Ag4Sn3Te8 in R-3m, rhombohedral was studied in r2SCAN+rVV10, where its interband contribution to ε2 at 0.5 eV equals 22, its interband contribution to ε2 at 0.75 eV equals 13, its interband contribution to ε2 at 1 eV equals 12, its interband contribution to ε2 at 1.25 eV equals 8.5, its interband contribution to ε2 at 1.5 eV equals 6.3 and its interband contribution to ε2 at 2 eV equals 6.6.

Within r2SCAN, LaAgAu in P-6m2 is found to have a hyperbolic window width of 0.00 eV and a mean ε2 over 800–2500 nm (interband only, no Drude term) of 39.

Within r2SCAN+rVV10, CuZnTe2 in I-42d, tetragonal is found to have a ρ × λ (worst axis) of 17.7 ×10⁻¹⁶ Ω m².

Within r2SCAN, Ag2AuZn7 in Cm, monoclinic is found to have a Zn–Zn nearest-neighbor distance of 2.50 Å, a shortest Ag–Zn distance of 2.63 Å and a shortest Au–Zn distance of 2.63 Å.

Within r2SCAN, SrMnGe3 in P6_3/mmc, hexagonal is found to have an atomic volume of 19.8 Å³/atom.

Hf8C4N3 in C2/m, monoclinic was studied in r2SCAN, where its ρ × λ (worst axis) equals 24.0 ×10⁻¹⁶ Ω m².

Within r2SCAN, Y6MgZn in I4/mmm, tetragonal is found to have a real permittivity ε′ at 633 nm of -2.2 and an ε2 at 633 nm of 14.

Sr2Pd4InSb3 in P-4m2 was studied in r2SCAN, where its DOS at EF with SOC equals 0.52 per eV per atom.

Within r2SCAN+rVV10, KAcSnSe3 in P2_1/m, monoclinic is found to have an atomic volume of 35.0 Å³/atom.

Fr2AgCoF6 in Immm, orthorhombic was studied in HSE06, where its computed energy gap equals 2.86 eV.

Within r2SCAN+U, CoIrO4 in Cmmm, orthorhombic is found to have a d ln M/d ln V of 0.53 and a bulk modulus under hydrostatic loading of 174 GPa.

chalcopyrite CdSiAs2 in I-42d was studied in r2SCAN+SOC, where its band gap Eg including spin-orbit coupling (r2SCAN) equals 1.05 eV. When it is measured, the band gap is 1.55 eV.